DFT results

crystal & symmetry & system & method & remark & result & expt. \\
\hline
NbMoSeTe3 & P3m1 & - & MS2 & doubtful: a missing or small moment may come from starting with too little spin, or none & net magnetic moment 0.0 μB/atom & - \\
CdCoS2 & P-4m2 & - & rVV10 & not the ground state & formation energy -0.1 eV/atom & - \\
Hg3SSe2 & I-4m2 & - & HSE06 & - & calculated band gap 0.0 eV & - \\
NbAl2 & P6/mmm & - & vdW-DF3-opt2 & - & volume 16 Å³/atom & - \\
LaY2LuO6 & P3m1 & - & TM & - & calculated band gap 3.9 eV & - \\
H4FeO2Br2 & C2/m & - & PBEsol & - & volume 14 Å³/atom & - \\
Ni5CuAl4 & P4/mmm & - & HSE06 & - & density of states within about 0.2 eV of the Fermi level 0.308 states/eV per atom & - \\
Sr2LuPO6 & Fm-3m & started as R-3 & r²SCAN & - & static dielectric constant 19 & - \\
2H-MoTe2 & P63/mmc & - & r2SCAN+rVV10 & doubtful & lattice thermal conductivity along the c axis at 300 K 2.428 W/(m K) & thermal conductivity = 2.5 W/(m K) (single crystal, along c, 300 K, TDTR) \\
Y2CuZnAs2O2 & P-4m2 & +0.8% biaxial strain in the (110) plane & PBEsol & - & lowest optical phonon at the zone centre (negative if imaginary) 57.62 cm⁻¹ & - \\
RhNiAl2 & P4/mmm & - & PBEsol & - & elastic Debye temperature 495.3 K & - \\
ScBi2SbSe2Te4 & Pm & - & rVV10 & - & formation energy -0.5 eV/atom & - \\